First-principles data

Compound; Space group; System; experiment; Method; Remark; Result
Sr3BaHF7; Amm2; -; -; SevenNet-0 (machine-learned potential); -; lowest optical phonon frequency at Γ (imaginary shown as negative) 66.48 cm-1
Sn5Ge3O8; Imm2; (001) biaxial strain, ε_∥ = +2.25%, ε_⊥ = 0; -; DFT (r2SCAN); -; m_e* 0.28 m_0
SnGeSi6; Cm; Cm order with 67% unlike pairs; -; DFT (PBE); -; volume 22.5 Å3/atom
TaWS4 (tantalum tungsten sulfide); -; 2D slab, uniaxial strain of +0.75% in the sheet plane, transverse to the shortest primitive vector; -; DFT (PBE); -; electronic DOS in a window of about ±0.2 eV centered on the Fermi energy 0.403 states/eV per atom
V4Ni8CuB2 (vanadium nickel copper boride); I-42m; -; -; DFT (PBE); -; magnetic moment per atom 0.34 μ_B/atom
Fe3PtPdNi intermetallic; Pmm2; -; -; PET-OMat-S (machine-learned potential); -; volume 13.0 Å3/atom
ReSSe; -; 2D slab, at the lattice parameters of WSSe; -; DFT-LDA; -; work function φ 4.85 eV
Pt3ZnO6; Cmmm; +1% uniaxial strain along [100]; -; HSE06@PBE; -; calculated band gap 1.22 eV
Ba3ZrTi2O9 (barium zirconium titanium oxide); Pmm2; under biaxial strain of +1.2% in the (001) plane; -; DFT (r2SCAN); -; "lattice parameter a 4.126 Å; b-axis lattice constant 12.25 Å; c-axis lattice parameter 4.118 Å; density ρ 5.929 g/cc; nearest-neighbor distance averaged over all atoms 2.134 Å; shortest bond length from Zr to its first coordination sphere 2.051 Å"
PbZnSeTe; R3m; -; -; DFT (PBEsol); -; "density ρ 7.842 g/cc; nearest-neighbor distance averaged over all atoms 2.838 Å; lattice parameter a 4.131 Å; c-axis lattice parameter 20.60 Å; mean distance d_avg of the 6 nearest atoms from the Pb site 3.111 Å"
gadolinium scandium oxide; P3m1; -; GdScO3 (Pnma): volume = 12.47 Å³/atom (diffraction); DFT (PBEsol); -; volume 12.4 Å3/atom
CSi7; P3m1; -; -; PET-OMat-S (machine-learned potential); -; enthalpy of formation 0.22 eV per atom
alpha-strontium disilicide; -; -; -; DFT (r2SCAN); without LO-TO splitting; maximum zone-center phonon frequency (no LO-TO splitting) 410 cm-1
InCu7O4 (indium copper oxide); C2/m; under biaxial strain of -2% in the (001) plane; -; DFT (PBEsol); -; lowest optical phonon frequency at Γ (imaginary shown as negative) 32.35 cm-1
TaW2MoS8 (tantalum tungsten molybdenum sulfide); P-6m2; under biaxial strain of +0.5% in the (0001) plane; -; GFN1-xTB (tight binding); -; volume 17.3 Å3/atom
Ag3Cu2NiSn2 intermetallic; Pmm2; (001) biaxial strain, ε_∥ = -2.25%, ε_⊥ = 0; -; r2SCAN+rVV10; -; electronic DOS in a window of about ±0.2 eV centered on the Fermi energy 0.320 states/eV per atom
Li2CuTeS3I; Cm; -; -; DFT (PBEsol); -; m_e* 0.37 m_0
Bi2MnGeTe5; P3m1; -; -; rev-vdW-DF2; -; magnetic moment per atom 0.56 μ_B/atom
molybdenum(IV) telluride; -; 2D slab, uniaxial strain ε_xx = +4.8%, x ∥ shortest lattice vector; -; DFT (PBE); -; CBM depth below vacuum 4.00 eV
RuNbO4; Cmmm; -; -; DFT-LDA; -; "electronic DOS in a window of about ±0.2 eV centered on the Fermi energy 0.666 states/eV per atom; DOS spin polarization near E_F -37.37 %; largest atomic spin magnetic moment 0.598 μ_B"
YSc2Al3N6; C2/m; +2% biaxial strain in the (001) plane; -; DFT (PBEsol); -; calculated E_g (direct) 1.749 eV
HgGaS2Cl; P2/m; -; -; PBE0@PBE; -; calculated E_g (direct) 2.368 eV
iron diiodide; -; 2D slab, isotropic in-plane strain of +1.2%; -; PW91; -; "electronic DOS in a window of about ±0.2 eV centered on the Fermi energy 1.129 states/eV per atom; DOS spin polarization near E_F -99.94 %; largest atomic spin magnetic moment 3.311 μ_B; strain energy 1.493 meV per atom; average in-plane stress σ_2D (+ tensile, − compressive) 0.489 N/m"
LiF; Pm-3m; -; -; DFT-LDA; -; ΔE relative to the B1 phase 273.0 meV per atom